Simulation summary

BaPdAuGa2 (space group P4/nmm) by r²SCAN => volume 22.1 Å³/atom
Ga<sub>2</sub>EuBr<sub>8</sub> (space group No. 12) by r2SCAN+rVV10 => volume 33.7 Å³/atom
V4Ir5Ga (space group P4/mmm) by r²SCAN => volume 13.8 Å³/atom
Ti<sub>2</sub>Ba<sub>2</sub>O<sub>5</sub> (space group No. 74) by r2SCAN+U => volume 15.0 Å³/atom
C<sub>15</sub>H<sub>9</sub>BF<sub>2</sub>O<sub>3</sub> (space group No. 2) by r2SCAN+rVV10 => volume 9.7 Å³/atom
CaGaSiH (space group P3m1) by r²SCAN => volume 17.0 Å³/atom; vs lab value: volume = 17.26 Å³/atom (diffraction)
(C<sub>4</sub>H<sub>6</sub>O<sub>2</sub>N<sub>2</sub>)(C<sub>2</sub>H<sub>2</sub>O<sub>4</sub>)·2H<sub>2</sub>O (space group No. 2) by r2SCAN+rVV10 => volume 8.5 Å³/atom; vs lab value: volume = 8.99 Å³/atom (120 K, diffraction)
Tb7RhI12 (space group R-3) by r2SCAN+rVV10 => volume 36.9 Å³/atom
CoZnMg<sub>6</sub>O<sub>8</sub> (space group No. 123) by r2SCAN+U => volume 9.4 Å³/atom
B<sub>2</sub>H<sub>6</sub>Br<sub>2</sub> (space group No. 2) by r2SCAN+rVV10 => volume 15.0 Å³/atom
Ba<sub>2</sub>GeTe<sub>5</sub> (space group No. 8) by r2SCAN+rVV10 => volume 37.8 Å³/atom
Mg5ZrAg4 (space group P4/mmm) by r²SCAN => volume 19.0 Å³/atom
Ni<sub>3</sub>Co (space group No. 129) by r²SCAN => volume 10.6 Å³/atom
C<sub>12</sub>H<sub>11</sub>NO<sub>2</sub>S<sub>2</sub> (space group No. 2) by r2SCAN+rVV10 => volume 9.8 Å³/atom
Mn<sub>2</sub>GeC (space group No. 194) by r²SCAN => volume 11.2 Å³/atom
Cs3BiSb2O6 (space group P-3m1) by r²SCAN => volume 23.0 Å³/atom
C<sub>13</sub>H<sub>11</sub>CdCl<sub>2</sub>NO<sub>5</sub> (space group No. 4) by r2SCAN+rVV10 => volume 10.6 Å³/atom
Mn<sub>2</sub>MgCuBa<sub>2</sub>F<sub>14</sub> (space group No. 2) by r2SCAN+U => volume 13.2 Å³/atom
ZnCa<sub>3</sub>P (space group No. 62) by r2SCAN+rVV10 => volume 27.5 Å³/atom
Eu<sub>3</sub>SbBr<sub>3</sub> (space group No. 221) by r2SCAN+rVV10 => volume 35.0 Å³/atom
Ga<sub>3</sub>InPt<sub>2</sub>Sc<sub>2</sub> (space group No. 8) by r²SCAN => volume 17.8 Å³/atom
Sn<sub>2</sub>Ba<sub>3</sub>P<sub>4</sub> (space group No. 15) by r2SCAN+rVV10 => volume 31.8 Å³/atom; vs lab value: Sn2Ba3P4 (P21): volume = 30.63 Å³/atom (diffraction)
Ga<sub>3</sub>Au<sub>2</sub>IrZrHf<sub>2</sub> (space group No. 38) by r²SCAN => volume 17.8 Å³/atom
Cu<sub>4</sub>Dy<sub>3</sub>Si<sub>4</sub> (space group No. 71) by r²SCAN => volume 16.6 Å³/atom
In<sub>2</sub>Se<sub>3</sub> (space group No. 141) by r2SCAN+rVV10 => volume 27.1 Å³/atom; vs lab value: In2Se3 (R-3m): volume = 27.85 Å³/atom (diffraction)
RuMnHf<sub>2</sub> (space group No. 123) by r²SCAN => volume 16.9 Å³/atom
TiPd<sub>2</sub>Te<sub>3</sub> (space group No. 11) by r2SCAN+rVV10 => volume 24.4 Å³/atom
LiY5S8 (space group I-4) by r²SCAN => volume 20.5 Å³/atom
Fr<sub>2</sub>HF (space group No. 141) by r2SCAN+rVV10 => volume 30.1 Å³/atom
Y<sub>3</sub>SbO<sub>3</sub> (space group No. 12) by r²SCAN => volume 18.5 Å³/atom
MgSrBa<sub>14</sub> (space group No. 38) by r²SCAN => volume 62.4 Å³/atom
TaBr<sub>2</sub>F<sub>2</sub> (space group No. 71) by r2SCAN+rVV10 => volume 21.2 Å³/atom